First-principles data

DFT (LDA) predicts that rock salt rubidium chloride has a calculated band gap of 4.5 eV. Experiment gives it a band gap of 8.3 eV. DFT-PBE predicts that a Cl-on-Te substitution in cubic ordered Cd0.75Zn0.25Te [P-43m] (1 in 16) has a lattice constant a of 6.494 Å, a mean distance from the doped site to its 4 nearest neighbours of 2.889 Å and a change in volume per atom of 0.363 %. DFT (LDA) predicts that hexagonal Ni6PGa2 [P-62m] has a density of states within about 0.4 eV of the Fermi level of 0.443 states/eV per atom. TPSS gives hexagonal CdS (cadmium(II) sulfide) [P63mc] a calculated smallest direct gap of 1.292 eV. In experiments on CdS (sphalerite, F-43m), the band gap is 2.4 eV. DFT-PBE gives tetragonal AuGaGeSe4 [I-4] a lattice constant a of 5.775 Å and a lattice constant c of 10.87 Å. PET-OMAD-S+D3(BJ) (machine-learned potential) predicts that a (10-10) slab of AlN (aluminium nitride) (8.1 Å film) has a surface energy of 2.7 J/m2. DFT-PBE predicts that a (100) slab of tetragonal LiBGeO4 [I-4] (6.8 Å film) has an ionization energy of 7.1 eV. MACE-MPA-0 (machine-learned potential) gives orthorhombic CoCuO4 [Cmmm] a volume of 10 Å³/atom. DFT-PBEsol predicts that β-lithium metagallate has a calculated band gap of 3.3 eV. In experiments on it, the band gap is 5.2 eV. r²SCAN+D3(BJ) gives beta-InSe [P63/mmc] a lattice constant a of 4.021 Å, a lattice constant c of 16.95 Å, a density of 5.422 g/cm³, a mean distance to the nearest neighbour of 2.643 Å and a mean spacing of the layers of 8.477 Å. In the lab, InSe (P63/mmc) shows a = 4, c = 16.62 Å (β, exfoliated flakes, X-ray diffraction) and a density of 5.55 g/cm³ (hexagonal). DFT-PBE predicts that the (110) surface of MgO [Fm-3m] (6.0 Å film) has a calculated smallest direct gap of 1.966 eV. In experiments on bulk MgO (Fm-3m), the band gap is 7.8 eV. PBE+D3(BJ) gives a (100) slab of matlockite-type BaFI (11.5 Å film) an electron affinity of 1.5 eV. DFT-PBE gives an O-on-N substitution (next to 3 Ta and 3 W) in hexagonal Ta3WN4 [P-6m2] (25% O) a density of states within about 0.4 eV of the Fermi level of 0.292 states/eV per atom. DFT-PBEsol predicts that a Cu-on-Ni substitution (site 4 of 5) in monoclinic Fe8CoNi7 [P2/m] (7.14% Cu) has a density of states within about 0.4 eV of the Fermi level of 0.869 states/eV per atom, a spin polarisation near the Fermi level of -25.10 %, a net spin moment of the cell of 51.18 μB and a largest spin moment on one atom of 2.549 μB. DFT-PBEsol predicts that the (11-20) surface of InBP2 [P3m1] (5.4 Å film) has a density of states within about 0.2 eV of the Fermi level of 0.427 states/eV per atom. DFT-PBE gives a neutral C vacancy in TaNbC [P3m1] (27-atom cell) a mean outward shift of the defect site's first shell of neighbours of 0.050 Å and a largest shift of a host atom of 0.053 Å. rev-vdW-DF2 gives a sheet of δ-GaSe [P63mc] (2 layers) an ionization energy of 5.7 eV. In the lab, GaSe (P-6m2) shows an ionisation energy of 5.4 eV (ultraviolet photoemission in ultrahigh vacuum). DFT-PBEsol predicts that a neutral Co vacancy in tetragonal CoNiSi4 [P4/mmm] (24-atom cell) has a density of states within about 0.4 eV of the Fermi level of 0.231 states/eV per atom. DFT-PBE gives a neutral Se vacancy (site 3 of 3) in Cu3PSe4 [Pmn21] (32-atom cell, from the pure elements) (remark: doubtful: it includes the strain energy of another functional's geometry) a formation energy of 1.4 eV. DFT-PBEsol gives a (110) slab of tetragonal Ru2CoPtAl4 [P4/mmm] (10.5 Å film) a density of states within about 0.2 eV of the Fermi level of 0.621 states/eV per atom. SCAN predicts that A15 niobium stannide has a formation energy of -0.3 eV/atom. Measurements on NbSn0.3333 (alloy, Pm-3n) find a formation enthalpy of -21.59 kJ/mol (298 K, Knudsen effusion mass spectrometry at high temperature). PW91 predicts that a (111) slab of cubic Co (cobalt metal) [Fm-3m] (12.0 Å film) has a density of states within about 0.2 eV of the Fermi level of 0.919 states/eV per atom, a spin polarisation near the Fermi level of -66.52 % and a largest spin moment on one atom of 1.727 μB. DFT-PBEsol predicts that a F-on-O substitution (4-fold site) in rhombohedral Sc3PO7 [R3m] (7.14% F) has a lattice constant a of 8.347 Å, a lattice constant c of 7.263 Å, a mean distance from the doped site to its nearest neighbour of 1.713 Å and a change in volume per atom of 2.256 %. GFN1-xTB (tight binding) predicts that monoclinic ordered CoNiGe0.5Si1.5 [Pm] has a shear modulus (Hill average) of 54.55 GPa, a Young's modulus (Hill average) of 143.9 GPa, a highest zone-centre vibration of the computed cell of 395.0 cm⁻¹, a Poisson's ratio (Hill average) of 0.319, a longitudinal speed of sound in a polycrystal of 5.688 km/s and a transverse speed of sound in a polycrystal of 2.932 km/s.